Calculated properties

cubic MgZrFe4 (space group F-43m)
functional: HSE
V/N: 15.5 Å³ per atom

hexagonal Ti4AuGaC2 (space group P-6m2)
functional: MS2
V/N: 13.6 Å³ per atom

tetragonal Cs2TiBr5I (space group I4mm)
functional: LDA
V/N: 32.2 Å³ per atom

YMoN3 (space group Ama2)
functional: GGA-PBEsol
V/N: 14.3 Å³ per atom

trigonal ZrSiC2 (space group P3m1), -1.2% biaxial strain in the (0001) plane
functional: r²SCAN
V/N: 13.2 Å³ per atom

InGa2P2As (space group I-4m2), at 1.5 GPa
functional: LDA
V/N: 21.9 Å³ per atom

rhombohedral NiPbF6 (space group R-3)
functional: HSE
V/N: 14.4 Å³ per atom
expt.: volume 13.71 Å³/atom (diffraction)

orthorhombic MgHg2ZnTe4 (space group Pmm2)
functional: r2SCAN+rVV10+SOC
V/N: 32.5 Å³ per atom